DFT results

DFT (r2SCAN) run on CuFe₄Zr₅ in #123 finished: volume = 16.8 Å³/atom
DFT (r2SCAN) run on Pt₂CaBa in #187 finished: volume = 27.4 Å³/atom
DFT (r2SCAN) run on Ir₅Sc₂B₄ in #69 finished: volume = 13.1 Å³/atom
DFT (r2SCAN) run on MgB₁₂ in #225 finished: volume = 7.9 Å³/atom
DFT (r2SCAN) run on LiOsO4 in P2/c finished: volume = 10.9 Å³/atom
DFT (r2SCAN) run on Ga₃AgY₂ in #8 finished: volume = 20.6 Å³/atom
DFT (r2SCAN) run on Ni₅Nd₂B₄ in #12 finished: volume = 12.3 Å³/atom; vs experimental value: volume = 12.45 Å³/atom (diffraction)
DFT (r2SCAN) run on Pb₃PoO₄Br₂ in #38 finished: volume = 21.1 Å³/atom
r2SCAN+rVV10 run on PbTe₂ in #58 finished: volume = 38.3 Å³/atom
DFT (r2SCAN) run on Ba6PtCu in R-3 finished: volume = 51.6 Å³/atom
r2SCAN+rVV10 run on CsNaTeCl6 in P312 finished: volume = 34.9 Å³/atom
DFT (r2SCAN) run on RhNiLaSbAs in #129 finished: volume = 19.4 Å³/atom
DFT (r2SCAN) run on Ni₃FeTi₈ in #123 finished: volume = 14.3 Å³/atom
r2SCAN+U run on Ni₂Fr₃F₇ in #139 finished: volume = 17.9 Å³/atom
r2SCAN+U run on Mn₅O₈ in #12 finished: volume = 10.5 Å³/atom; vs experimental value: volume = 10.42 Å³/atom (diffraction)
r2SCAN+rVV10 run on TlICl in #139 finished: volume = 35.7 Å³/atom